First-principles data

Compound & Symmetry & System & Theory & Remark & Magnetization M [μB per atom] & observed \\
\hline
Co2Fe2Mn & Fmmm & (001) in-plane biaxial strain of -1% & PBEsol & - & 1.8 & - \\
Cr2Fe2BaO8 & R-3 & - & r2SCAN & - & 0.0 & - \\
Zn2FeMg2O5 & C2/m & - & r2SCAN & - & 0.0 & - \\
Co3GaN & Pm-3m & on the lattice of Cr3GaN & PBE & - & 0.6 & - \\
AuNi & P-6m2 & - & PBE & - & 0.2 & - \\
beta-H2CoO2 & - & (0001) in-plane biaxial strain of -1% & r2SCAN & - & 0.6 & - \\
MnCrP2S6 & C2 & (001) in-plane biaxial strain of +0.5% & LDA & - & 0.7 & - \\
FeMn2Li3O6 & C2/m & - & PBE+U & - & 0.0 & - \\
Au2NdSi2 & I4/mmm & - & rSCAN & not the ground state & 0.6 & - \\
PbTi2MnO6 & R3 & - & WC & - & 0.5 & - \\
MnHfBa2O6 & P4/mmm & - & r2SCAN+rVV10 & not the ground state & 0.3 & - \\
CuAu-I-type MnPd & - & - & PBE & not the ground state & 2.2 & - \\
ReMo2S6 & P3m1 & pressure: 1 GPa & r2SCAN+rVV10 & doubtful & 0.1 & - \\
Mn7CuC2 & P4/mmm & - & r2SCAN & - & 1.9 & - \\
NiFe & C2/m & +0.75% biaxial strain in the (100) plane & PBE & - & 1.6 & unstrained Fe0.5Ni0.5 (alloy, Fm-3m): saturation moment per atom 1.69 μB (experimental value quoted from Swartzendruber et al.) \\
CrHfSb2 & P-3m1 & (0001) in-plane biaxial strain of +2% & LDA & - & 0.0 & - \\
CdNiO4 & Amm2 & - & LDA & - & 0.0 & - \\
NiMgKO6I & P312 & - & HSEsol & - & 0.2 & - \\
Au3Co2 & R-3m & - & PBE & - & 0.7 & - \\
Co6PtFe & P4/mmm & - & LAK & - & 1.8 & - \\
HgMgTm4S8 & F-43m & at the lattice parameters of Tm4CdHgS8 & LDA & - & 0.5 & - \\
InV3N4 & Pm-3m & - & LDA & not the ground state & 0.3 & - \\
FeB & Pnma & +2% biaxial strain in the (010) plane, other dimensions held & PBEsol & - & 0.6 & unstrained FeB (Pnma): saturation moment per atom 0.56 μB (extrapolated to 0 K) \\
ZrCoLa2O6 & Fm-3m & - & BLYP & not the ground state & 0.1 & - \\